Simulation summary

Compound, Space group, Method, Volume [Å³/atom], measured
KSi2P3, C2/c, r2SCAN+rVV10, 22.3, "volume 22.44 Å³/atom (296 K, diffraction)"
In8CdCs3, I-4m2, r2SCAN+rVV10, 34.3, -
BeI2Cl4, P-4, rev-vdW-DF2, 38.6, -
PtTi2H2, I4/mmm, r2SCAN, 10.4, -
Th2CO, R-3m, r2SCAN, 17.8, -
Na2Dy3O10B3, P1, PBEsol, 12.1, -
PtZr2, I4/mmm, r2SCAN, 19.9, -
Li7BaZn, Pmm2, r2SCAN, 24.7, -
Y2CaTe2Se, Immm, r2SCAN+rVV10, 27.9, -
HfSbTe, Immm, r2SCAN, 25.4, -
Na8Pd3As, R3m, r2SCAN, 26.7, -
Lu4RuOs, P4/mmm, r2SCAN, 22.9, -
NaAg3Sc4S8, P-3m1, r2SCAN+rVV10, 19.2, -
scheelite-type barium molybdate, I4_1/a, r2SCAN, 16.8, "volume 16.67 Å³/atom (298 K, diffraction)"
Os4LaCaB4, P4/mmm, r2SCAN+rVV10, 16.0, -
ZnCu2SiTe4, I-4, r2SCAN, 26.6, -